Calculated properties

We ran MACE-MPA-0+D3(BJ) (machine-learned potential) on MgLu₂O₄ (No. 139) and found that its volume is 11.2 Å³ per atom.
When ZrAgZnC₂ (No. 119) is calculated with PET-OMAD-S (machine-learned potential), the volume is 18.3 Å³ per atom.
Experiment gives Ag3AsS3 (R3c) a volume of 20.83 Å³/atom (35 K, diffraction). We ran DFT (LDA) on proustite Ag₃AsS₃ and found that its volume is 19.3 Å³ per atom.
We ran optB88-vdW on Sn3Se4Te2 (P3m1) and found that its volume is 29.4 Å³ per atom.